Calculated properties

* B11 TiAu (space group P4/nmm), Pd substituting for Ti, 1 in 16: BEEF-vdW average DOS within approximately ±0.4 eV of the Fermi level 0.746 states/eV per atom
* Al6 Co1 La1 (space group P4/mmm, #123), germanium incorporated on the aluminum sublattice (5-fold site), 1 in every 24 substituted: GGA-PBEsol average DOS within approximately ±0.4 eV of the Fermi level 0.373 states/eV per atom
* Ba2MgAu4Ge3 (space group P-4m2): HSE average DOS within approximately ±0.4 eV of the Fermi level 0.358 states/eV per atom
* Bi4 Cd3 Hf4 Mg1 (space group Amm2, #38): EV93 average DOS within approximately ±0.4 eV of the Fermi level 0.483 states/eV per atom
* C3 Si1 Ta3 Ti1 (space group Cm, #8): r²SCAN average DOS within approximately ±0.4 eV of the Fermi level 0.307 states/eV per atom
* IrGe4 (space group P3121), Zn substituting for Ir, 1 in 6: HSE03 average DOS within approximately ±0.4 eV of the Fermi level 0.241 states/eV per atom
* Ti3MoRh2 (space group P-3m1): GAM average DOS within approximately ±0.4 eV of the Fermi level 0.554 states/eV per atom
* Al1 B8 Ta3 (space group P6/mmm, #191), niobium incorporated on the tantalum sublattice (site 1 of 2), 1 in every 12 substituted: r2SCAN+SOC average DOS within approximately ±0.4 eV of the Fermi level 0.241 states/eV per atom
* YMn2Si2 (space group I4/mmm): LDA average DOS within approximately ±0.4 eV of the Fermi level 0.673 states/eV per atom, spin polarisation near the Fermi level -3.88 %, largest on-site spin moment 1.750 Bohr magnetons [experiment: ordered moment = 2.4 μB (for Mn, 80 K, neutron powder diffraction)]
* Si3 Y1 (space group I4/mmm, #139): r²SCAN average DOS within approximately ±0.4 eV of the Fermi level 0.352 states/eV per atom
* Ru1 Sn2 (space group I4/mcm, #140), bismuth incorporated on the ruthenium sublattice, 25% Bi substitution: HSE average DOS within approximately ±0.4 eV of the Fermi level 0.340 states/eV per atom
* Au3 In3 Sr1 (space group Pmmn, #59), neutral boron in an interstitial position, calculated in a cell of 28 atoms: SCAN+rVV10 average DOS within approximately ±0.4 eV of the Fermi level 0.322 states/eV per atom